Computed values

Calculations on ordered NbSe1.5Te0.5 [P-6m2] (15% unlike-species pairs, P3m1 ordering) with PBE+D3(BJ) yield a mass density of 7.115 g/cm^3, an avg. NN distance rNN of 2.639 Å, an a of 3.460 Å and a c of 24.77 Å.

Calculations on WC-type NbN [P-6m2] with PW91 yield a mean atomic volume of 11.2 Å³/atom. In experiments on it, the volume is 10.44 Å³/atom (diffraction).